{"formula": "monoclinic LaYSc2Au4Al4", "sg": "C2/m, monoclinic", "xc": "HSE", "density of states within about 0.4 eV of the Fermi level [states/eV per atom]": 0.374}
{"formula": "triclinic CuAgCd2Ga2Se6", "sg": "P1, triclinic", "xc": "HSE", "energy of mixing from AgCdGaSe3 and CuCdGaSe3 in the Cm structure [meV/atom]": 4.902}
{"formula": "trigonal Ga2Al2N3As", "sg": "P3m1, trigonal", "case": "+1% (0001) biaxial strain", "xc": "GGA-PBEsol", "remark": "without LO-TO splitting", "top optical phonon [cm⁻¹]": 673}
{"formula": "Ti2PdAl3", "sg": "R-3m", "xc": "HSE", "calculated band gap [eV]": 0.00}
{"formula": "orthorhombic Ba3CaS4", "sg": "Cmmm, orthorhombic", "xc": "GGA-PBEsol", "remark": "doubtful", "mean electron mass [electron masses]": 0.43}
{"formula": "tetragonal Sn3GeO8", "sg": "P-4m2, tetragonal", "xc": "GW (G0W0 from r2SCAN)", "calculated band gap [eV]": 3.09}
{"formula": "wurtzite HgTe", "sg": "P63mc", "xc": "r²SCAN", "volume [Å³ per atom]": 35.6, "experiment": "HgTe (F-43m): volume 33.70 Å³/atom (diffraction)"}
{"formula": "orthorhombic Cu2In4SbPTe4", "sg": "C222, orthorhombic", "xc": "rev-vdW-DF2", "energy of formation [eV per atom]": -0.18}
{"formula": "GaAlN2", "sg": "R-3m", "case": "+2.25% uniaxial strain along [0001], other dimensions held", "xc": "HSE", "calculated smallest direct gap [eV]": 3.706}
{"formula": "Hf3ZnAl2", "sg": "P4/mmm", "xc": "AM05", "energy of formation [eV per atom]": -0.30}
{"formula": "Rb2Cd2F4BrCl", "sg": "I4mm", "xc": "MS-PBEl", "volume [Å³ per atom]": 25.5}
{"formula": "rhombohedral In4P3As", "sg": "R3m, rhombohedral", "xc": "r²SCAN", "lowest optical phonon at the zone centre (negative if imaginary) [cm⁻¹]": 40.68, "mean lattice thermal conductivity at 300 K [W/(m K)]": 33.27, "lattice thermal conductivity along the c axis at 300 K [W/(m K)]": 33.04, "mean lattice thermal conductivity at 300 K with a single isotope of each element [W/(m K)]": 33.40}